Calculated properties

formula, symmetry, expt., theory, incompressibility [GPa]
zinc-blende SnGe, -, -, PBEsol, 47
Bi2Te3 (bismuth telluride), R-3m, "bulk modulus 28.1 GPa (powder, equation-of-state fit below 3.2 GPa)", PBE+D3(BJ), 38
wurtzite aluminum phosphide, -, AlP (F-43m): bulk modulus 95 GPa, LDA, 89
Sn3Pb2Si, P3m1, -, MACE-MPA-0 (machine-learned potential), 36
Be3ZnO4, I-42m, -, MACE-MPA-0 (machine-learned potential), 180
CaTaO3, Pm-3m, -, PBEsol, 203
Cs2Pb2Br3I3, Pmmm, -, PBE, 16
Ti2Nb3CrN6, Cm, -, PET-OMat-S (machine-learned potential), 260